Simulation summary

Al3P2As (I-4m2, tetragonal), biaxially strained by +2% in the (001) plane by hybrid DFT (HSE06) → theoretical smallest valence-to-conduction band gap at the same k-point 2.563 eV
Hg3SSeTe (Imm2) by r²SCAN0 → theoretical smallest valence-to-conduction band gap at the same k-point 0.516 eV
Rb4HCl2Br (P2/m, monoclinic), +0.5% uniaxial deformation along [100] by B1WC → theoretical smallest valence-to-conduction band gap at the same k-point 4.838 eV
Zr3STe3Se2 (P1, triclinic) by HSE06+D3(BJ) (remark: doubtful) → theoretical smallest valence-to-conduction band gap at the same k-point 1.199 eV
HgZn3S3Te (R3m, rhombohedral), -1.6% uniaxial deformation along [1-100] by r²SCANh+SOC (remark: doubtful) → theoretical smallest valence-to-conduction band gap at the same k-point 0.387 eV
sodium mercury telluride (Na2HgTe2) (I4/mmm, tetragonal) by DD-RSH-CAM → theoretical smallest valence-to-conduction band gap at the same k-point 2.720 eV
Be2Zn3S4Se (I-4m2, tetragonal) by r²SCAN+D3(BJ)-ATM → theoretical smallest valence-to-conduction band gap at the same k-point 3.345 eV
lithium mercury bromide (Li2HgBr4) (I-42m, tetragonal), at 0.5 GPa by HISS → theoretical smallest valence-to-conduction band gap at the same k-point 4.060 eV
Ag2SnGeBr6 (R3, rhombohedral), -4.5% uniaxial deformation along [0001], cell otherwise fixed by DFT (r2SCAN) → theoretical smallest valence-to-conduction band gap at the same k-point 2.869 eV
HgHfF6 (R-3) by DFT (PBEsol) → theoretical smallest valence-to-conduction band gap at the same k-point 4.298 eV
magnesium cadmium zinc oxide (Mg2CdZnO4) (P-4m2, tetragonal), +3% biaxial strain in (001), no Poisson relaxation by rMS-RPBEl → theoretical smallest valence-to-conduction band gap at the same k-point 1.466 eV
TaNO (I41md), -1.5% biaxial strain in the (001) plane by DFT (PBEsol) → theoretical smallest valence-to-conduction band gap at the same k-point 1.988 eV [observed: unstrained TaNO (C2/m): smallest direct gap 2.59 eV (powder, optical)]
Sr2SbBr (P4/mmm, tetragonal) by revM11 → theoretical smallest valence-to-conduction band gap at the same k-point 4.497 eV
K2Li2SeTe (P4mm, tetragonal), -1.2% uniaxial deformation along [110] by hybrid DFT (HSE06) → theoretical smallest valence-to-conduction band gap at the same k-point 3.231 eV, strain energy per atom 0.511 meV per atom, uniaxial stress (tension positive) -0.505 GPa
HfGe3O8 (P2/m, monoclinic), lattice fixed to that of HfTi3O8 by hybrid DFT (HSE06) → theoretical smallest valence-to-conduction band gap at the same k-point 2.680 eV
scandium gallium nitride (ScGa2N3) (Immm, orthorhombic), lattice fixed to that of ScIn2N3 by DFT (LDA) → theoretical smallest valence-to-conduction band gap at the same k-point 0.365 eV